| crystal | symmetry | case | theory | remark | result | experimental value |
|---|---|---|---|---|---|---|
| CoCuAl2 | P4/mmm | neutral Cu_{Al}, 32-atom cell | DFT-PBE | - | mean outward shift of the defect site's first shell of neighbours -0.006 Å; largest shift of a host atom 0.060 Å | - |
| SnGe5Se2Te4 | Cm | - | MACE-MPA-0 (machine-learned potential) | - | bulk modulus 28 GPa | - |
| (001) Ni3In2Bi2 surface | C2/m | 15.4 Å film | DFT-r2SCAN | - | surface energy 0.59 J/m2 | - |
| TiNb3C4 | Pm-3m | - | DFT-PBEsol | - | volume 10.8 Å³/atom | - |
| (11-20) Al2AsBi surface | P3m1 | 10.7 Å film | LAK | doubtful: it includes the strain energy of another functional's geometry | surface energy 0.42 J/m2 | - |
| (110) Al3PN2 surface | Cmc21 | 10.1 Å film | DFT-HSE06 | - | calculated smallest direct gap 3.508 eV | - |
| Mg5In | P-62m | neutral In_{Mg} (next to 2 In and 10 Mg), 36-atom cell, Mg-rich | PET-OMAD-S (machine-learned potential) | - | defect formation energy 0.13 eV | - |
| (100) ordered Mg0.6Zn0.4O surface | C2/m | 4.3 Å film | PBE+U | doubtful: it includes the strain energy of another functional's geometry | surface energy 2.50 J/m2 | - |
| (010) TiPdSi2 surface | Pmc21 | 4.8 Å film | PET-OMAD-S (machine-learned potential) | - | surface energy 1.46 J/m2 | - |
| TiPt2S2Se4 | Cm | - | PBE+D3(BJ) | - | energy of formation -0.63 eV/atom | - |
| Bi2Sb3AsSe2Te7 | - | freestanding sheet | DFT-PBE | doubtful | ionization energy 5.11 eV | - |
| (11-20) FePt surface | R-3m | 4.0 Å film | DFT-PBEsol | - | surface energy 2.33 J/m2 | - |
| (10-10) AlN surface | - | 5.4 Å film | PET-OMAD-S (machine-learned potential) | - | surface energy 2.12 J/m2 | - |
| ThSiO4 | - | film with its surfaces parallel to the (110) planes, about 13 Å thick, with Se for the outermost O | DFT-r2SCAN | - | electron affinity 3.74 eV | - |
| Na3In | I4/mmm | - | DFT-PBEsol | - | density of states within about 0.2 eV of the Fermi level 0.546 states/eV per atom; mean Fermi velocity 5.787 10⁵ m/s | - |
| MgFeF4 | Cmmm | - | DFT-PBEsol | - | volume 11.5 Å³/atom | - |
| Cr2Tl | I4/mmm | - | AM05 | - | density of states within about 0.4 eV of the Fermi level 0.969 states/eV per atom | - |
| (10-10) L11 NiCu surface | R-3m | 4.3 Å film | DFT-PBEsol | - | work function 4.95 eV | - |
| pyrite-type AuSb2 | - | Ge_{Sb}, 1 in 16 | DFT-PBEsol | doubtful: it includes the strain energy of another functional's geometry | substitution energy 0.20 eV | - |
| CdSe | - | film with its surfaces parallel to the (110) planes, about 9 Å thick | DFT-PBE | - | calculated smallest direct gap 1.349 eV | - |
| monoclinic InSe | C2/m | freestanding sheet, 3 layers | PBE+D3(BJ) | - | ionization energy 5.47 eV | - |
| Al | - | neutral N_{i}, 36-atom cell | DFT-PBEsol | - | density of states within about 0.4 eV of the Fermi level 0.402 states/eV per atom | - |
| Nb2AlC MAX phase | P63/mmc | Mo_{Nb}, 1 in 16 | DFT-r2SCAN | - | lattice constant a 3.101 Å; lattice constant c 13.90 Å; mean distance from the doped site to its 3 nearest neighbours 2.152 Å; change in volume per atom -0.597 % | - |
| schafarzikite-type ZnSb2O4 | - | - | MACE-MPA-0 (machine-learned potential) | - | energy of formation -1.51 eV/atom | - |
| ScCd3 | P63/mmc | Ta_{Sc}, 1 in 6 | DFT-PBE | - | density of states within about 0.4 eV of the Fermi level 0.582 states/eV per atom | - |
| ordered Zn0.25Cd0.75S | P-43m | - | DFT-r2SCAN | doubtful: it includes the strain energy of another functional's geometry | energy of mixing from CdS and ZnS in the F-43m structure 11.52 meV/atom | - |
| (100) alpha-PbO2-type GeO2 surface | Pbcn | 4.3 Å film | HSE06@PBE | - | calculated band gap 3.96 eV | bulk GeO2 (rutile, P42/mnm): band gap 4.6 eV (single crystal, spectroscopic ellipsometry) |
| NbS2 | P63/mmc | - | PET-OMat-S (machine-learned potential) | doubtful: it includes the strain energy of another functional's geometry | energy of formation -0.99 eV/atom | NbS2 (phase not stated): formation enthalpy -356 kJ/mol (298.15 K) |
| SiO2 | Pna21 | - | Tersoff (force field) | - | volume 15.8 Å³/atom | SiO2 (P3121): volume 12.58 Å³/atom (diffraction) |
| (11-20) LaY surface | P-6m2 | 10.9 Å film | DFT-PBEsol | doubtful | density of states within about 0.2 eV of the Fermi level 1.736 states/eV per atom | - |
| WNb | Cmmm | - | WC | - | density of states within about 0.2 eV of the Fermi level 0.649 states/eV per atom; mean Fermi velocity 7.264 10⁵ m/s | - |
| PdPtGeSi | Cm | - | DFT (LDA) | - | energy of formation -0.61 eV/atom | - |